First-principles data

Ag2CuSr3As3 (R32)
functional: PBEsol+D3(BJ)
theoretical band gap: 0.00 eV

RhGe2 (I4/mcm)
functional: r2SCAN
energy of formation: -0.25 eV/atom

Al3GaSc3Ge2 (P-62m)
functional: AM05
density of states within about 0.2 eV of the Fermi level: 0.433 states/eV per atom

Zn2Hg2SeS3 (P1)
functional: HSE06
remark: without LO-TO splitting
top optical phonon: 334 cm-1

Al2Mo3V3C4 (P-3m1)
functional: SOGGA
theoretical band gap: 0.00 eV

VSnAsO6 (P312)
functional: r2SCAN+SOC
remark: not the ground state
theoretical band gap: 0.00 eV

D022 TaNi3 (I4/mmm), -2.4% biaxial strain in the (001) plane
functional: BEEF-vdW
remark: without LO-TO splitting
top optical phonon: 265 cm-1

scheelite-type CaMoO4 (I41/a), +2% biaxial strain in the (001) plane, other dimensions held
functional: PBEsol
remark: without LO-TO splitting
top optical phonon: 869 cm-1
measured: unstrained CaMoO4 (I41/a): highest zone-centre phonon 879 cm⁻¹ (spontaneous Raman)

Pb3Rh5 (Cmmm)
functional: N12
density of states within about 0.2 eV of the Fermi level: 0.652 states/eV per atom

Y5ScSe3S3 (Cm)
functional: PET-OMat-S (machine-learned potential)
transverse speed of sound in a polycrystal: 3.023 km/s
elastic Debye temperature: 355.9 K

La3MgO (Pm-3m)
functional: SG4
shear modulus (Hill average): 34.82 GPa
Young's modulus (Hill average): 87.61 GPa
elastic constant C11: 109.5 GPa
elastic constant C12: 35.74 GPa
elastic constant C44: 33.52 GPa
Poisson's ratio (Hill average): 0.258

Zn4SSeTe2 (Cm)
functional: HSE06
lowest optical phonon at the zone centre (negative if imaginary): 51.35 cm⁻¹

AuKP2 (Cm)
functional: r2SCAN
mean electron mass: 0.31 m_e

CuPd (R-3m)
functional: HISS
density of states within about 0.4 eV of the Fermi level: 0.249 states/eV per atom

Mg2Ge2AsP3 (C2)
functional: r2SCAN
volume: 22.6 Å³/atom

Al3B2As5 (R3m), +2.4% biaxial strain in the (10-10) plane
functional: PBEsol+SOC
theoretical band gap: 0.30 eV

silicon-III, P = 2 GPa
functional: PBEsol
volume: 17.5 Å³/atom
measured: Si (Ia-3) at ambient pressure: volume 18.26 Å³/atom (diffraction)

ZnPt2Rh (Cmmm), (001)-plane biaxial strain: -3%
functional: WC
density of states within about 0.2 eV of the Fermi level: 0.803 states/eV per atom
mean Fermi velocity: 4.721 10⁵ m/s

CdSbSe3 (R-3)
functional: MACE-MPA-0+D3(BJ) (machine-learned potential)
energy of formation: -0.22 eV/atom

MnPb2I6 (P-31m)
functional: HLE17
hole mass (harmonic mean over directions): 0.773 m_e
largest spin moment on one atom: 4.560 μB

CuSiP2 (P-4m2)
functional: revTPSS
theoretical band gap: 0.00 eV

Ba2GaO3Cl (P4/nmm)
functional: PBEsol
volume: 17.3 Å³/atom

Pd2V (Cmcm)
functional: MACE-MPA-0 (machine-learned potential)
lowest optical phonon at the zone centre (negative if imaginary): 96.93 cm⁻¹

Pb5S3Se2 (R-3m), -4.5% [0001] uniaxial strain
functional: r2SCAN+rVV10
energy relative to the unstrained cell: 8.536 meV/atom
uniaxial stress, positive in tension: -2.106 GPa

SnC6Si (P3m1)
functional: HSEsol
volume: 9.1 Å³/atom

Ni2Cu2Al (I4/mmm)
functional: EAM (force field)
volume: 12.7 Å³/atom

ZrMg2O4 (Pbam)
functional: LDA
remark: doubtful: it includes the strain energy of another functional's geometry
energy of formation: -3.32 eV/atom

zirconium triselenide (P2_1/m)
functional: rVV10
lowest optical phonon at the zone centre (negative if imaginary): 41.59 cm⁻¹

La3Y2Si2O12 (C2/m)
functional: HSE06
theoretical band gap: 0.00 eV

AlRu2Fe (R-3m)
functional: LDA
remark: doubtful: it includes the strain energy of another functional's geometry
energy of formation: -0.24 eV/atom

Al6Cu2NiCoIr2 (I4mm)
functional: SevenNet-l3i5 (machine-learned potential)
volume: 13.1 Å³/atom

IrTaNb2 (P4_2/mmc)
functional: r2SCAN
energy of formation: -0.50 eV/atom